{"compound": "rock-salt tin telluride", "space_group": "#225", "method": "PET-MAD-S 1.6 (machine-learned potential)", "volume per atom [Å³/atom]": 32.6, "lab value": "volume = 31.11 Å³/atom (diffraction)"}